{"formula": "βII-Li3VO4", "xc": "r2SCAN", "low-frequency dielectric constant": 6.5, "expt.": "static permittivity = 6.65 (powder, microwave dielectric measurement)"}